tetragonal Ni$_2$Si$_2$Y (I4/mmm), -2% equibiaxial strain in (110) by DFT-r2SCAN -> volume 15 Å³/atom; vs measured: unstrained Ni2Si2Y (I4/mmm): volume = 14.97 Å³/atom (diffraction)
monoclinic CaCdO$_4$V (Cm) by DFT (LDA) -> largest spin moment on one atom 1.098 μB
tetragonal CrHf$_4$ (I4/m) by HSE12s -> calculated band gap 0.0 eV
KLuO2 (R3m) by RS-DDH -> calculated band gap 6.3 eV
Ta2AgF12 (P-1) by vdW-DF3-opt2 -> calculated band gap 0.0 eV
tetragonal Au$_2$BiCuSe$_4$ (I-42m) by DFT-HSE06 -> density of states within about 0.4 eV of the Fermi level 0.446 states/eV per atom
MoGe (P213) by DFT-HSE06 -> calculated band gap 0.0 eV
tetradymite-type Sb$_2$SeTe$_2$ by rVV10 (remark: without LO-TO splitting) -> top optical phonon 168 cm-1; vs measured: highest zone-centre phonon = 168 cm⁻¹ (rhombohedral tetradymite-type, 300 K, polarised micro-Raman)
cristobalite-type boron arsenate, ε$_{biax}$ = +2.4% in the (110) plane, all other strains zero by DFT-r2SCAN -> lowest optical phonon at the zone centre (negative if imaginary) 196.8 cm⁻¹
cubic Ag$_3$FO$_4$S (P-43m) by DFT-PBEsol -> lowest optical phonon at the zone centre (negative if imaginary) 30.25 cm⁻¹, mean electronic relative permittivity 3.960, long-wavelength refractive index (mean over directions) 1.990, birefringence (extraordinary less ordinary index) 0.000
baddeleyite titania by DFT-PBEsol -> volume 10 Å³/atom; vs measured: volume = 8.68 Å³/atom (diffraction)
monoclinic As$_3$La$_6$P (Cm) by DFT-r2SCAN -> shortest distance from P to its first shell of neighbours 2.920 Å, longest distance from P to its first shell of neighbours 3.049 Å
K2NaLiSSe (Pmm2), -0.5% biaxial strain in the (100) plane by HSE12s -> calculated smallest direct gap 3.524 eV
hexagonal Gd2O3 (P-3m1) by DFT-PBEsol -> lowest optical phonon at the zone centre (negative if imaginary) 103.0 cm⁻¹
tetragonal Al$_4$AuCu (I422) by DFT-PBEsol -> energy of formation -0.2 eV/atom
monoclinic Nb$_2$O$_8$SnSr (C2/m) by mBEEF -> volume 17 Å³/atom